With PBEsol, we obtain for ruthenium diselenide (RuSe$_2$) (space group Pnnm) a volume of 18 Å³/atom. As measured, RuSe2 (Pa-3) has a volume of 17.42 Å³/atom (diffraction).
With BLYP, we obtain for a nanosheet of SbPbPCl (remark: doubtful) a density of states within about 0.2 eV of the Fermi level of 0.316 states/eV per atom.
With PBE, we obtain for OsVTa$_2$ (space group Fm$\bar{3}$m) a density of states within about 0.2 eV of the Fermi level of 0.631 states/eV per atom, a mean Fermi velocity of 4.503 10⁵ m/s, a shear modulus (Hill average) of 98.07 GPa, a Young's modulus (Hill average) of 259.9 GPa, an elastic constant C11 of 405.8 GPa and an elastic constant C12 of 168.9 GPa.
With EAM (force field), we obtain for iron (Fe) (space group Fm$\bar{3}$m) (+1.6% biaxial strain in the (001) plane) a volume of 12 Å³/atom. Experimentally, unstrained Fe (Im-3m) has a volume of 11.84 Å³/atom (diffraction).
With PBEsol, we obtain for Ga$_4$K$_4$SSe$_7$ (space group P3m1) (at 2 GPa) a density of states within about 0.4 eV of the Fermi level of 0.823 states/eV per atom.
With PBE, we obtain for MoNb (space group Pm$\bar{3}$m) (on the lattice of WMo) a mean distance to the nearest neighbour of 2.747 Å and a mean distance from the Nb site to its 8 nearest neighbours of 2.747 Å.
Calculations on Al$_3$TiO$_6$ (space group R3) with rev-vdW-DF2 yield a density of states within about 0.2 eV of the Fermi level of 0.475 states/eV per atom, a spin polarisation near the Fermi level of 100 % and a largest spin moment on one atom of 0.866 μB.
Calculations on NaKSe (space group F$\bar{4}$3m) (on the lattice of RbNaSe) with MACE-MPA-0 (machine-learned potential) yield a lowest optical phonon at the zone centre (negative if imaginary) of 94.89 cm⁻¹.
Calculations on dhcp gold with rev-vdW-DF2 yield a lowest optical phonon at the zone centre (negative if imaginary) of 32.57 cm⁻¹.
Calculations on CuPt-type GaInAs$_2$ (+4.5% biaxial strain in the (0001) plane, other dimensions held) with PET-OMat-S (machine-learned potential) (remark: without LO-TO splitting) yield a highest zone-center phonon of 215 cm-1.
Calculations on AlGaN$_2$ (space group P3m1) (P3m1 order with 50% unlike pairs) with PET-MAD-S 1.6 (machine-learned potential) yield an energy relative to the P3m1 order with 33% unlike pairs of -0.271 meV/atom.
With r²SCAN, we obtain for manganese telluride (MnTe) (space group Fm$\bar{3}$m) (remark: not the ground state) a density of states within about 0.2 eV of the Fermi level of 0.183 states/eV per atom, a mean Fermi velocity of 4.580 10⁵ m/s, a spin polarisation near the Fermi level of 60.56 % and a largest spin moment on one atom of 4.495 μB. Experimentally, MnTe (NiAs type, P63/mmc) has an ordered moment of 5 μB (for Mn).
Calculations on Ga$_2$InN$_3$ (space group P6$_3$mc) (-1.5% biaxial strain in the (0001) plane, other dimensions held) with PBE yield a mean distance to the nearest neighbour of 1.978 Å, a shortest distance from N to its first shell of neighbours of 1.931 Å and a longest distance from N to its first shell of neighbours of 2.180 Å.
With revPBE+D3(BJ), we obtain for Sn$_2$CSi$_5$ (space group Cmm2) (-2.25% uniaxial strain along [010]) a theoretical band gap of 0.0 eV.
Calculations on KLaRu2O6 (space group I-42m) with LAK yield a theoretical band gap of 0.0 eV.
Calculations on NbVO$_4$ (space group Cmmm) (+3% biaxial strain in the (010) plane) with vdW-DF-cx yield a density of states within about 0.2 eV of the Fermi level of 0.604 states/eV per atom, a spin polarisation near the Fermi level of 85.96 % and a largest spin moment on one atom of 1.575 μB.